First-principles data

r2SCAN run on Mg3Rh4Cu (space group Pmmm) finished: B0 = 143 GPa
r2SCAN run on Zr3Bi (space group P21/m) finished: B0 = 87 GPa
r2SCAN run on HoScO3 (space group Pnma) finished: B0 = 182 GPa
r2SCAN+rVV10 run on AuAsSe (space group P21/c) finished: B0 = 40 GPa
r2SCAN run on HfCu2Zn (space group Fm-3m) finished: B0 = 145 GPa
r2SCAN+rVV10 run on defect chalcopyrite ZnGa2Te4 finished: B0 = 37 GPa; vs experiment: ZnGa2Te4 (alloy, I-42m): bulk modulus 39.8 GPa (295 K, diamond-anvil X-ray diffraction to 12.1 GPa)
r2SCAN+rVV10 run on La6P2Se3S (space group C2/m) finished: B0 = 78 GPa
r2SCAN run on HfGeF6 (space group Fm-3m) finished: B0 = 65 GPa
r2SCAN run on β-NiZn (space group Pm-3m) finished: B0 = 171 GPa
r2SCAN run on Mg2Rh4Ga3 (space group C2/m) finished: B0 = 142 GPa
r2SCAN run on Ca2MgPt3Si4 (space group P-4m2) finished: B0 = 117 GPa
r2SCAN run on MgAs2Se4 (space group C2/m) finished: B0 = 30 GPa